PET-MAD-S 1.6 (machine-learned potential) gives AsNb3P2 (Cm, monoclinic) (+1% biaxial strain in the (010) plane) a volume per atom of 16.7 Å3/atom. PET-OMat-S (machine-learned potential) predicts that CoNi2O6W (R3, rhombohedral) (at 6 GPa) has a volume per atom of 10.4 Å3/atom. DFT (PBEsol) gives ordered CdSe0.2Te0.8 (Imm2, orthorhombic) a volume per atom of 32.9 Å3/atom. GFN1-xTB (tight binding) gives open-framework Si (Si24) (Cmcm) (-1.5% biaxial strain in the (100) plane) a volume per atom of 23.3 Å3/atom. When unstrained Si (Fd-3m) is measured, the volume is 20.02 Å³/atom (298 K, diffraction). SevenNet-0+D3(BJ) (machine-learned potential) predicts that Sb2CO5 (Imm2) has a volume per atom of 13.0 Å3/atom. DFT (PBEsol) predicts that ordered Hf0.8Ti0.2C (Immm, orthorhombic) has a volume per atom of 11.9 Å3/atom. PET-OMAD-S (machine-learned potential) gives Si2TaZr (Pmc2_1, orthorhombic) a volume per atom of 16.0 Å3/atom. DFT (PBEsol) predicts that Al2Co2Ti (I4mm, tetragonal) has a volume per atom of 12.4 Å3/atom. GFN1-xTB (tight binding) gives SiC (Pmma) a volume per atom of 11.6 Å3/atom. Measurements on SiC (R3m) find a volume of 10.36 Å³/atom (diffraction). MACE-MPA-0 (machine-learned potential) gives C2HgPbTi4 (P-6m2, hexagonal) (+0.5% biaxial strain in the (11-20) plane) a volume per atom of 15.5 Å3/atom. DFT (PBEsol) gives Pb2FeNbO6 (Pmm2) (no spin) a volume per atom of 12.1 Å3/atom. DFT (PBEsol) predicts that ordered TaWGe1.5Si2.5 (Pm, monoclinic) (+3.6% uniaxial strain along [001]) has a volume per atom of 14.8 Å3/atom. PW91 predicts that SrCaTiSnO6 (Pmmm) has a volume per atom of 12.8 Å3/atom. PET-OMat-S (machine-learned potential) predicts that Al2Ta (P6_222, hexagonal) has a volume per atom of 16.8 Å3/atom. PET-OMat-S (machine-learned potential) gives C3Nb4V2 (P-3m1, trigonal) a volume per atom of 13.2 Å3/atom. DFT (PBEsol) predicts that silver niobate (R3c, rhombohedral) has a volume per atom of 12.0 Å3/atom. Experimentally, AgNbO3 (Pbcm) has a volume of 12.15 Å³/atom (292 K, diffraction).